Calculated properties

At the DFT-PBE level, a thin film exposing the (10$\bar{1}$0) face of indium(III) phosphide (t ≈ 10 Å, outermost P atoms replaced with Sb) (remark: doubtful) shows a density of electronic states g(E) within roughly 0.2 eV on either side of the Fermi level of 0.406 states/eV per atom. According to LAK, the (100) surface of KGaF4 (I-4m2) (11.2 Å film) has an electron affinity χ of 3.39 eV. According to DFT-PBEsol, a neutral boron vacancy (site 2 of 2) in B2 Fe1 Ni1 (Amm2) (cell size N$_{atoms}$ = 24) has a largest displacement magnitude among host-lattice atoms of 0.069 Å. At the DFT-PBEsol level, Se3 Te2 Zn5 (Imm2) shows a hole effective mass (harmonic mean over directions) of 0.376 m0, a Hill shear modulus of 26.70 GPa, a Hill-averaged Young's modulus of 69.48 GPa, a ν (Hill average) of 0.301 and an aggregate compressional wave velocity V$_P$ of 4.114 km/s. According to GLLB-SC, a two-dimensional crystal of indium monoselenide (R3m) (2L) has a calculated band gap of 1.95 eV. In the lab, InSe (R3m) shows an optical gap of 2.84 eV (nanostructure, 1 layer, 300 K, Photoluminescence). According to DFT-PBEsol, InGaAl2O6 (R3) has a mass density of 5.743 g/cc, a mean NN distance of 1.909 Å, a mean Ga–neighbor distance (6 nearest neighbors) of 2.012 Å and a mean In–neighbor distance (6 nearest neighbors) of 2.180 Å. At the HSE06@PBE level, a two-dimensional crystal of molybdenum dibromide dioxide (Cc) (2L) (remark: doubtful: the step to a band edge, which was taken from another method's bands, may not hold here) shows a calculated band gap of 2.28 eV. According to r²SCAN+rVV10, the (100) FeB-type hafnium monosilicide surface (6.8 Å thick film) (remark: doubtful: it includes the strain energy of another functional's geometry) has a surface energy σ of 2.80 J/m². At the DFT-PBEsol level, molybdenum-site titanium (site 2 of 2) in Mo1 N2 W1 (P3m1) (1 in every 8 substituted) shows a density of electronic states g(E) within roughly 0.4 eV on either side of the Fermi level of 0.375 states/eV per atom. At the vdW-DF-C09 level, a (10-10) film of CdO (about 12 Å thick, with Ni for the outermost Cd) shows a calculated band gap of 0.00 eV. At the DFT (LDA) level, Ba2 Ge5 Sn1 (Amm2) shows a cell volume per atom of 25.1 Å^3/atom. According to rev-vdW-DF2, a two-dimensional crystal of α-molybdenum(VI) oxide (Pnma) (2L) has an ionization potential (IP) of 8.67 eV. Experimentally, MoO3 (Pnma) has an ionisation energy of 9.5 eV. At the DFT-PBE level, InGa3AlAs5 (Cm) shows a cell parameter a of 7.140 Å, a lattice parameter b of 4.125 Å and a cell length c of 17.02 Å. According to DFT-PBEsol, the (110) surface of TaNbC2 (P4/mmm) (8.9 Å film) has a surface energy σ of 1.78 J/m². According to PET-OMAD-S (machine-learned potential), tantalum-site niobium in tantala (Cmmm) (1 in every 8 substituted) has a substitutional energy of 0.74 eV. According to SevenNet-0+D3(BJ) (machine-learned potential), the (110) cubic lanthanum oxyfluoride surface (F$\bar{4}$3m) (8.2 Å thick film) has a surface energy σ of 0.85 J/m². At the DFT (LDA) level, Al2 As5 B2 In4 Sb3 (Amm2) shows a ΔH$_f$ of 0.01 eV atom⁻¹. According to DFT-PBEsol, Ge2 O1 S5 Sn1 (P1) has a ΔH$_f$ of -0.48 eV atom⁻¹. According to MACE-MPA-0 (machine-learned potential), the (110) Ag1 Al1 Co1 Pt1 surface (F$\bar{4}$3m) (8.6 Å thick film) has a surface energy σ of 1.15 J/m². At the DFT (LDA) level, a two-dimensional crystal of Cl8 Mg1 Mn1 Zn2 shows a net spin moment of 0.42 μB/atom. At the DFT-PBEsol level, the (10$\bar{1}$0) N2 Ti1 W1 surface (P$\bar{3}$m1) (7.3 Å thick film) shows a mean NN distance of 2.071 Å, an extent of the slab's atomic coordinates along the surface normal of 6.118 Å and a min. internuclear distance of 1.993 Å. At the DFT-PBE level, the (11$\bar{2}$0) In1 P2 Tl1 surface (R3m) (8.5 Å thick film) shows an ionization potential (IP) of 5.11 eV. According to DFT (LDA), PbHfO3 (P4mm) has a cell volume per atom of 13.7 Å^3/atom. Experiment gives PbHfO3 (Pbam) a volume of 14.10 Å³/atom (100 K, diffraction). At the SevenNet-l3i5+D3(BJ) (machine-learned potential) level, WMoS2Se2 (Pm) shows a Hill shear modulus of 23.04 GPa, a Hill-averaged Young's modulus of 60.18 GPa and a ν (Hill average) of 0.306.